Simulation summary

1. β-RuP4 (space group P-1), on the r2SCAN structure: DD-r2SCANH with spin-orbit coupling computed minimum direct band gap 1.87 eV; vs experiment: band gap = 0.64 eV (h, triclinic, powder, 400 to 550 K, thermal gap, twice the resistivity activation energy, resistivity vs temperature)
2. theta-CuAl2 (space group I4/mcm): rev-vdW-DF2 formation energy per atom -0.2 eV per atom; vs experiment: formation enthalpy = -9.75 kcal/mol (298 K)
3. potassium ferrite (space group Pbca): r2SCAN+D4 formation energy per atom -1.8 eV per atom; vs experiment: formation enthalpy = -691 kJ/mol (298 K, thermochemical tables)
4. MnWO4 (space group P2/c): r2SCAN+U unit cell dimension a 4.824 Å, b-axis length 5.771 Å, c 5.000 Å, lattice parameter β 91.10 degrees; vs experiment: a = 4.83, b = 5.76, c = 4.994 Å (X-ray diffraction, on the paper's own axes)
5. olivine-type cadmium orthogermanate, on the r2SCAN structure: G0W0@PBE computed band gap E$_g$ 2.9 eV; vs experiment: band gap = 3.15 eV (indirect)
6. cotunnite-type stannous chloride (space group Pnma): rVV10 formation energy per atom -1.3 eV per atom; vs experiment: formation enthalpy = -325.1 kJ/mol (298 K, tabulated standard enthalpy of formation)
7. clinopyroxene calcium magnesium metasilicate: PBEsol, Reuss's bound at 300 K, on the crystal relaxed again in that incompressibility 95 GPa; vs experiment: bulk modulus = 113 GPa (clinopyroxene, 298 K, adiabatic)
8. rutile tin dioxide (space group P4$_2$/mnm): r2SCAN compressional wave velocity v$_p$ 6.99 km s⁻¹, transverse acoustic velocity 3.77 km s⁻¹; vs experiment: longitudinal speed of sound = 6.91 km/s (polycrystal, ultrasonic), transverse speed of sound = 3.75 km/s (rutile, polycrystal)